Calculated properties

orthorhombic zinc silicon diphosphide (Pna21) by HSE06 -> theoretical energy band gap 2.2 eV [observed: ZnSiP2 (I-42d): band gap 2.13 eV (77 K, pseudodirect or indirect, weak, E perpendicular to c, possibly defect-related, absorption)]
tetragonal RhNiPrAs2 (P4/nmm) by r2SCAN (remark: 4f moments left out; the magnetic order is undecided) -> maximum on-site magnetic moment 0.17 Bohr magnetons, volume magnetization μ_0M 0.00 T, modulus of the electron spin polarization P(E_F) 0.00 %, E(lowest non-FM order) − E(FM) -3 meV per magnetic atom
tetragonal Pt2CoLi (P4/mmm) by r2SCAN (remark: the magnetic order is undecided) -> maximum on-site magnetic moment 2.23 Bohr magnetons, volume magnetization μ_0M 0.00 T, modulus of the electron spin polarization P(E_F) 0.00 %, E(lowest non-FM order) − E(FM) -1 meV per magnetic atom
Ag3Hg (Amm2), (100) surface, slab: large by the study of adsorption in BEEF-vdW (on RPBE's structures) -> standard deviation of the sulfur adsorption energy over the BEEF-vdW ensemble 0.16 eV
VFe4Co3 (R-3m) by r2SCAN -> maximum on-site magnetic moment 3.01 Bohr magnetons, volume magnetization μ_0M 1.83 T, modulus of the electron spin polarization P(E_F) 63 %
orthorhombic Ga3Mg6Li2NaTe12 (Pmn21) by r2SCAN+rVV10 -> enthalpy of formation -0.9 eV/atom
orthorhombic YSmGe2 (Pmn21) by PBEsol -> volume 23 Å³/atom
orthorhombic UEuO4 (Cmmm) by HSE06 -> theoretical E_g^dir 1.45 eV
tetragonal BeW2 (I4/mcm) by r2SCAN -> modulus of rigidity (G) 171 GPa, Young's modulus 427 GPa
Heusler InAu2Sc by r2SCAN -> volume 19 Å³/atom [observed: volume 18.73 Å³/atom (diffraction)]
hexagonal InNi3N (P63/mmc) by r2SCAN -> density ρ 8.71 g/cm3, E_hull (compound itself excluded from the hull) 249 meV atom⁻¹, energy of cohesion 4.12 eV/atom, electronic DOS g(E_F) 0.56 per eV per atom
orthorhombic CoReB4 (102) (Pmma), NM calculation by PBEsol -> work function φ 5.1 eV
rhombohedral ScBi3S6 (R-3) by the study of doping limits (r2SCAN+rVV10, against HSE06's band edges) -> n-type pinning energy below the CBM 0.41 eV, p-type doping limit relative to the valence band maximum 0.62 eV
tetragonal Ag2BaSiTe4 (100) (I-42m) by the study of adsorption in HSE06+D4 (starting from r2SCAN's structures) -> ΔE_O* (HSE06+D4) 0.71 eV, ΔE_S* (HSE06+D4) 0.08 eV, E_ads(O) − E_ads(S) (HSE06+D4) 0.63 eV
α-Hg2Te2O7 by r2SCAN -> energy of the self-trapped hole level above the valence band maximum 0.89 eV, E_ST (hole) 0.35 eV
W7Fe12Ga6 (R-3m) by r2SCAN -> volume 14 Å³/atom
BaCd4Al12Se9S12 (Pmn21) by r2SCAN+rVV10 -> theoretical energy band gap 2.5 eV
Er6MnAl5O18 (P-1) by r2SCAN0 (remark: 4f moments left out; the magnetic order is undecided) -> maximum on-site magnetic moment 3.31 Bohr magnetons, volume magnetization μ_0M 0.16 T, E(lowest non-FM order) − E(FM) 0.0 meV per magnetic atom
orthorhombic MgWO4·H2O (Pnma) by HSE06 -> theoretical E_g^dir 6.62 eV, theoretical energy gap including spin-orbit interaction 6.58 eV
Ba3Pd2O4Br2 (I4/mmm) by r2SCAN+rVV10 -> volume 20 Å³/atom
orthorhombic Cd4Hg2Au2Pt3 (Cmmm) by r2SCAN -> density ρ 15.00 g/cm3, E_hull (compound itself excluded from the hull) 75 meV atom⁻¹, energy of cohesion 2.85 eV/atom, electronic DOS g(E_F) 0.31 per eV per atom
orthorhombic PdBa (Cmcm) by r2SCAN -> enthalpy of formation -0.6 eV/atom
trigonal Ga15InAs16 (P3m1) by r2SCAN -> modulus of rigidity (G) 45 GPa, Young's modulus 112 GPa
tavorite iron(III) sulfate fluoride (C2/c) by HSE06 -> volume 12 Å³/atom